Simulation summary

With r²SCAN+rVV10, we obtain for a (01-15)-oriented surface of Sb$_{7}$Te (#160) a surface energy of 0.36 J/m2.
With r2SCAN, we obtain for a (11-21)-oriented surface of Ag$_{2}$Zn$_{3}$SiO$_{6}$ (#157) (remark: may be polar) a surface energy of 0.97 J/m2.
With r2SCAN, we obtain for HfMo$_{2}$ (#227) a bulk modulus of 205 GPa.
Calculations on ZnTe$_{2}$ (#113) with DD-RSH-CAM with spin-orbit coupling yield a calculated band gap of 1.36 eV.
With r²SCAN+rVV10, we obtain for Ga$_{4}$SnSb$_{2}$Se (#121) a bulk modulus of 53 GPa.
With r2SCAN, we obtain for HfZrSiS2 (P4/nmm) a formation energy of -1.44 eV/atom.
Calculations on a (110)-oriented surface of Hf$_{2}$GeAs$_{3}$ (#115) with r2SCAN yield a surface energy of 1.01 J/m2.
Calculations on Zr$_{2}$VCo$_{2}$IrGeBi$_{2}$ (#44) with r2SCAN yield a density of 10.19 g/cm³, an energy above competing phases of 132 meV/atom and a cohesive energy of 4.96 eV/atom.
Calculations on a Vac$_\text{Se}^{×}$ center in Sr$_{4}$Al$_{2}$Sb$_{2}$Se$_{3}$ (#166) (Se-rich chemical potentials) with r2SCAN yield a formation energy of 5.16 eV.
With PBEsol, we obtain for NbB$_{2}$ (#164) a calculated band gap of 0.00 eV. Experimentally, NbB2 (P6/mmm) has a band gap of 0 eV (a metal, no gap).
Calculations on K$_{2}$Y$_{5}$Bi$_{4}$Se$_{2}$ (#166) with r²SCAN+rVV10 yield a net magnetic moment of 0.00 μB/atom.
With r2SCAN, we obtain for SmCo2P2 (P4/nmm) a formation energy of -0.98 eV/atom.
With RPBE, we obtain for a (101)-oriented surface of Mn$_{6}$Fe$_{2}$NbN$_{9}$ (#12) an adsorption energy of O by RPBE of 1.45 eV, an adsorption energy of CO by RPBE of -0.44 eV and an adsorption energy of O less that of CO by RPBE of 1.89 eV.
With r2SCAN, we obtain for NaBiHf$_{2}$O$_{6}$ (#146) a density of 8.48 g/cm³, an energy above competing phases of 19 meV/atom and a cohesive energy of 6.18 eV/atom.
With r2SCAN, we obtain for Fe$_{3}$Co$_{9}$Al$_{4}$ (#221) a density of 7.34 g/cm³, an energy above competing phases of 2 meV/atom, a cohesive energy of 4.79 eV/atom and a states at Fermi level of 0.18 per eV per atom.
With r2SCAN, we obtain for PbLaMgTaO$_{6}$ (#146) a net magnetic moment of 0.00 μB/atom.
Calculations on Li$_{2}$IrO$_{3}$ (#11) with HSE06 yield a calculated band gap of 1.54 eV. When Li2IrO3 (C2/m) is measured, the band gap is 0.34 eV (optical conductivity onset).
Calculations on a (102)-oriented surface of Sr$_{4}$In$_{2}$N (#141) with r2SCAN (remark: perhaps lowered by a distortion) yield a surface energy of 0.70 J/m2.
With r2SCAN, we obtain for a (0001)-oriented surface of Nb$_{3}$Al$_{2}$C$_{2}$ (#194) a surface energy of 1.32 J/m2.
Calculations on BaPd$_{4}$AlSi$_{2}$ (#123) with r2SCAN yield a volume of 19.0 Å³/atom.
With r²SCAN+rVV10, we obtain for In2Ta3S6 (P-62m) a density of 6.98 g/cm³, an energy above competing phases of 12 meV/atom, a cohesive energy of 5.47 eV/atom and a states at Fermi level of 0.24 per eV per atom.
Calculations on Ag$_{4}$Ti$_{3}$S$_{8}$ (#156) with r²SCAN+rVV10 yield a calculated band gap of 0.00 eV.
Calculations on the (101) surface of Tl6Cd2Br3Cl7 (Pm) with r²SCAN+rVV10 yield a surface energy of 0.26 J/m2.
Calculations on Pd$_{8}$AuAl (#83) with r2SCAN yield a density of 11.90 g/cm³, an energy above competing phases of 0 meV/atom, a cohesive energy of 4.28 eV/atom and a states at Fermi level of 0.95 per eV per atom.
With derived from a search for surface states (r²SCAN+rVV10), we obtain for TlGeCl3 (P21/m) (remark: may differ on a face or cut of like energy) a share of the crystal's semilocal gap that the face keeps of 100 %.
Calculations on PdSn2 (Fm-3m) with PBEsol yield a density of 8.53 g/cm³, an energy above competing phases of 13 meV/atom and a states at Fermi level of 0.38 per eV per atom.
Calculations on CsTi$_{3}$Pb$_{2}$Bi$_{3}$ (#164) with r²SCAN+rVV10 yield a volume of 30.7 Å³/atom.
Calculations on BaSr2La3Te6 (P-4m2) with r²SCAN+rVV10 yield a shear modulus of 25 GPa and a Young's modulus of 64 GPa.
Calculations on CuSn$_{2}$As$_{3}$ (#9) with r²SCAN+rVV10 yield a volume of 25.2 Å³/atom.
Calculations on Zn$_{3}$Ga$_{2}$GeSe$_{4}$S$_{4}$ (#81) with r²SCAN+rVV10 yield a calculated band gap of 1.54 eV.
With r2SCAN, we obtain for a (210)-oriented surface of RaPdSi (#198) a surface energy of 0.81 J/m2.
Calculations on PdIn$_{7}$V$_{7}$O$_{28}$(SO$_{4}$) (#1) with r²SCANh yield a density of 4.67 g/cm³ and an energy above competing phases of 29 meV/atom.